Computed values

crystal & symmetry & theory & remark & cell volume per atom [Å^3/atom] & observed \\
\hline
Zn2Ta3NbN8 & R-3m & mBEEF & - & 11.9 & - \\
Y2ZnSn & P21/m & PET-OMat-S (machine-learned potential) & - & 26.0 & - \\
Ta2Nb9 & C2/m & r²SCAN & - & 18.0 & - \\
Rh4Pd & Immm & r²SCAN & - & 13.9 & - \\
Sr5SSe4 & I4/mmm & MACE-MPA-0 (machine-learned potential) & - & 30.6 & - \\
LaF3 & P63/mmc & PET-MAD-S 1.6 (machine-learned potential) & - & 13.8 & volume = 13.70 Å³/atom (diffraction) \\
HfCuGe2 & P4/nmm & GGA-PBEsol & - & 15.8 & - \\
KBiS2 & P-3m1 & r²SCAN & - & 27.6 & KBiS2 (R-3m): volume = 27.18 Å³/atom (293 K, diffraction) \\
Ti2TaMo2 & R-3m & SCAN+rVV10 & - & 16.1 & - \\
Hf2Zr3Se7Te3 & Cm & rVV10 & - & 27.7 & - \\
perovskite rubidium copper trifluoride & I4/mcm & r²SCAN & - & 13.9 & - \\
BiSbSi2O7 & C2 & TPSS & - & 13.8 & - \\
Cu4Hg2Si2Te3S5 & Pm & PET-MAD-S 1.6+D3(BJ) (machine-learned potential) & - & 22.0 & - \\
La4Ni3PtSn2 & Cm & GGA-PBEsol & - & 22.6 & - \\
ScAgF4 & P21/c & PET-MAD-S 1.6+D3(BJ) (machine-learned potential) & - & 14.0 & - \\
CdSbO2Cl & P21/m & CHGNet 0.3.0 (machine-learned potential) & - & 19.0 & - \\
Fe3RuCoNi2 & Amm2 & PET-OMat-S (machine-learned potential) & - & 11.8 & - \\
WMoTe4 & Cmm2 & rVV10 & - & 27.1 & - \\
YSbO3 & R3m & MACE-MPA-0+D3(BJ) (machine-learned potential) & doubtful: the cell's symmetry or starting geometry may have kept it from a lower structure & 17.9 & - \\
Rb2TlTb3S6 & C2/m & r²SCAN & - & 27.2 & - \\
Hf2Pt2S3Se5 & Cm & rVV10 & - & 22.8 & - \\
AuCu & I41/amd & EAM (force field) & - & 14.1 & AuCu (P4/mmm): volume = 14.39 Å³/atom (diffraction) \\
orthorhombic CsAgCl2 & - & r²SCAN & - & 30.0 & volume = 29.84 Å³/atom (diffraction) \\
Zr6AgGa & Pm-3 & r²SCAN & - & 21.0 & - \\
Zr2Ti2CuAg & P4mm & HSE06 & - & 18.3 & - \\
La7Ac & Fm-3m & r²SCAN & - & 37.9 & - \\
CuInSTe & Cc & GGA-PBEsol & - & 24.8 & - \\
WMoSSe3 & P21/m & PET-OMat-S+D3(BJ) (machine-learned potential) & - & 19.3 & - \\
Ta2Ag & P-1 & PET-OMat-S (machine-learned potential) & - & 18.2 & - \\
Ca2PtP & Amm2 & SevenNet-l3i5 (machine-learned potential) & - & 22.7 & - \\
CaAuZn2Ga & Fmm2 & GGA-PBEsol & - & 19.1 & - \\
SrPtAl6 & P4/mmm & HSE06 & - & 19.9 & - \\